DFT results

* Ba$_{2}$MnTaO$_{6}$ in No. 225: GGA-PBEsol D(E) averaged from about 0.2 eV below to about 0.2 eV above E$_{F}$ 0.179 states/eV per atom, spin polarization near the Fermi level 96.23 %, largest on-site spin moment 3.589 Bohr magnetons
* Sc$_{6}$IrCo in No. 139: PET-OMat-S (machine-learned potential) mean atomic volume 20.8 A^3/atom
* Sr$_{2}$CoZnO$_{2}$Se$_{2}$ in No. 156: mBEEF magnetization M 0.38 μB per atom
* Zr$_{5}$Ni$_{2}$Pd in No. 115: r²SCAN crystal density 7.720 g/cm³, ⟨d$_{NN}$⟩ 2.681 Å, unit-cell parameter a 5.289 Å, c-axis length 5.227 Å, avg. NN distance at the Pd site (2 neighbors) 2.614 Å
* Y$_{6}$IrO$_{12}$ in No. 148, +3% uniaxial strain along [0001]: GGA-PBEsol mean atomic volume 13.4 A^3/atom
* ordered Hf$_{2.5}$Ti$_{1.5}$W$_{3}$ in No. 6: HSE12s D(E) averaged from about 0.4 eV below to about 0.4 eV above E$_{F}$ 0.900 states/eV per atom
* C$_{10}$H$_{10}$F$_{6}$IN$_{2}$P in No. 12: rVV10 mean atomic volume 11.8 A^3/atom [experiment: volume 12.43 Å³/atom (170 K, diffraction)]
* tetragonal Sr$_{2}$CoOsO$_{6}$: BEEF-vdW formation energy -1.86 eV/atom
* Co$_{4}$NiAg$_{3}$ in No. 166: r²SCAN formation energy 0.40 eV/atom
* TaTiP in No. 62: WC D(E) averaged from about 0.4 eV below to about 0.4 eV above E$_{F}$ 0.425 states/eV per atom
* CuAg in Pmma: r2SCAN-L formation energy 0.12 eV/atom
* CuHfF$_{6}$ in No. 148: GGA-PBEsol crystal density 4.834 g/cm³, ⟨d$_{NN}$⟩ 1.993 Å, unit-cell parameter a 5.534 Å, c-axis length 13.83 Å, avg. NN distance at the Cu site (6 neighbors) 2.002 Å
* TaAu2Pd in Pmmn: GGA-PBEsol (remark: doubtful: two programs disagree under PBEsol) index of refraction at 589 nm 4.062
* CoFeY₂Ge₄ in No. 5, Amm2 site ordering: r²SCAN unit-cell parameter a 4.147 Å, lattice parameter b 16.48 Å, c-axis length 4.135 Å, crystal density 6.855 g/cm³, ⟨d$_{NN}$⟩ 2.483 Å
* AlSiSb in No. 156, +3% biaxial strain in the (11-20) plane: MACE-MPA-0 (machine-learned potential) ΔE vs. the undeformed cell 15.07 meV per atom, mean in-plane stress (negative in compression) 2.931 GPa
* CaAsO$_{3}$ in No. 148: r2SCAN+D3(BJ) average electron effective mass 0.40 m_0
* TiMnCoGa in No. 216, -1.6% biaxial strain in the (001) plane: mTASK D(E) averaged from about 0.2 eV below to about 0.2 eV above E$_{F}$ 0.410 states/eV per atom, average v$_{F}$ 3.304 10⁵ m/s, spin polarization near the Fermi level -4.73 %, largest on-site spin moment 3.883 Bohr magnetons
* P2S3 in Pnma: r2SCAN+D3(BJ) mean atomic volume 20.3 A^3/atom
* Ti$_{2}$NbNi$_{3}$Cu$_{3}$Al$_{3}$ in No. 44, at 10 GPa: vdW-DF-C09 calculated bandgap 0.00 eV
* Ga$_{6}$P$_{3}$AsSb$_{2}$ in No. 156: GGA-PBEsol bulk modulus K 67 GPa
* Ag2CdSiS3Te in Cm, +2.4% biaxial strain in the (001) plane: GGA-PBEsol mean atomic volume 23.7 A^3/atom
* Ag$_{2}$HgSiSeTe$_{3}$ in No. 8: GGA-PBEsol formation energy -0.10 eV/atom
* ZnCd2Sn3O6 in P4mm: rev-vdW-DF2 mean atomic volume 17.2 A^3/atom
* Ta$_{5}$TiSi$_{8}$ in No. 38: AM05 D(E) averaged from about 0.4 eV below to about 0.4 eV above E$_{F}$ 0.428 states/eV per atom